Computed values

Calculations on wurtzite AlN with Gd on 16.7% of the cation sites ((0001) film at -1% biaxial strain, one quasi-random Al40Gd8N48 cell) with r2SCAN (remark: not checked against measurements) yield a unit-cell parameter a of 3.200 Å and a unit-cell dimension along the c axis of 5.152 Å.

With LDA, we obtain for sphalerite-structure AlN:Er (33.3 at.% of cations) (zero pressure, one Al₃₂Er₁₆N₄₈ SQS) (remark: not checked against measurements) a unit-cell parameter a of 4.598 Å.

With r2SCAN+rVV10, we obtain for Ruddlesden-Popper-type Sr₂TiO₄ (-1% biaxially strained (001) film, I4/mmm structure, axes as in the high-symmetry RP parent cell, a ≤ b) (remark: not checked against measurements) a cell parameter a of 3.837 Å, a unit cell parameter b of 3.837 Å, a length of lattice vector c of 12.640 Å, a unit-cell volume per formula unit (V/Z) of 93.05 Å3 and an average inter-octahedral bond angle at the shared anions of 180.0 °.

With PBEsol, we obtain for wurtzite AlN with Ca on 8.33% of the cation sites and Ge on 8.33% of the cation sites (stress-free, one quasi-random Al40Ca4Ge4N48 cell) (remark: not checked against measurements) a unit-cell parameter a of 3.165 Å and a unit-cell dimension along the c axis of 5.067 Å.

With RPBE, we obtain for LaPd (Cmcm) (axes a < c < b) an a-axis lattice constant of 4.026 Å, a unit-cell parameter b of 11.274 Å and a length of lattice vector c of 4.726 Å. Experiment gives it a = 3.947, b = 11.036, c = 4.663 Å (Guinier powder diffraction, on the paper's own axes).

With r2SCAN+rVV10, we obtain for gallium-doped Hf₀.₅Zr₀.₅O₂ in the polar Pca2_1 phase, Ga on 12.5% of cation sites with compensating V_O on 3.12% of O sites ((001)-oriented film at -2% biaxial strain, single Hf₁₄Zr₁₄Ga₄O₆₂ special quasirandom structure) (remark: not checked against measurements) a unit-cell parameter a of 5.146 Å, a b-axis lattice parameter of 4.915 Å and a unit-cell dimension along the c axis of 5.125 Å.

Calculations on D022 NbPd3 (I4/mmm) with PBEsol yield an a-axis lattice constant of 3.8777 Å and a length of lattice vector c of 7.9644 Å. In experiments on it, a = 3.895, c = 7.913 Å (D022).

With LDA, we obtain for barium-doped HfO₂ in the polar Pca2_1 phase, Ba on 3.12% of cation sites with compensating V_O on 1.56% of O sites ((001)-oriented film at -2% biaxial strain, single Hf₃₁BaO₆₃ special quasirandom structure) (remark: not checked against measurements) a unit-cell parameter a of 5.098 Å, a b-axis lattice parameter of 4.879 Å and a unit-cell dimension along the c axis of 5.095 Å.